2H-tungsten diselenide (P63/mmc) (-0.75% biaxial strain in the (0001) plane) was studied in DFT (r2SCAN), where its mean electron effective mass equals 0.46 electron masses.
Within AM05, O6 Si2 Sn1 (C222) is found to have a mean electron effective mass of 0.63 electron masses.
Bi4 I1 O4 P1 (C2/m) was studied in DFT-PBEsol (remark: doubtful: the gap is so narrow that the bands may be inverted), where its mean electron effective mass equals 0.13 electron masses.
Ge3 O8 Sn1 (Cmmm) was studied in DFT-PBEsol, where its mean electron effective mass equals 0.16 electron masses.
Within PBE+D3(BJ), Cl8 Hf1 Zr1 (P-1) (-1.2% biaxial strain in the (100) plane) (remark: doubtful) is found to have a mean electron effective mass of 4.47 electron masses.
Within PBE+D3, bromine trifluoride (Cmc21) (+1% biaxial strain in the (001) plane, other dimensions held) is found to have a mean electron effective mass of 1.53 electron masses.
Within DFT-PBE, Cs2 I6 In1 K1 (Fm-3m) (+2.4% biaxial strain in the (001) plane) is found to have a mean electron effective mass of 0.35 electron masses.
Within revPBE+D3(BJ), As3 O14 P1 Si2 (P1) is found to have a mean electron effective mass of 0.52 electron masses.
Hf2 K1 O6 Sc1 (Amm2) was studied in PW91 (remark: doubtful), where its mean electron effective mass equals 2.05 electron masses.
HgBe3S2Se2 (Pmm2) was studied in LDA (VWN), where its mean electron effective mass equals 0.23 electron masses.
Within GFN1-xTB (tight binding), titanium dioxide (P3121) (-0.5% uniaxial strain along [0001]) is found to have a mean electron effective mass of 1.99 electron masses. In the lab, unstrained TiO2 (anatase, I41/amd) shows an electron mass of 1 m_e (single crystal).
Bi2O2Se (I4/mmm) (at 3 GPa) was studied in r2SCAN+D3(BJ), where its mean electron effective mass equals 0.18 electron masses. Experimentally, Bi2O2Se (tetragonal anti-ThCr2Si2 type, I4/mmm) at ambient pressure has an electron mass of 0.17 m_e (single crystal, in the basal plane, Shubnikov-de Haas).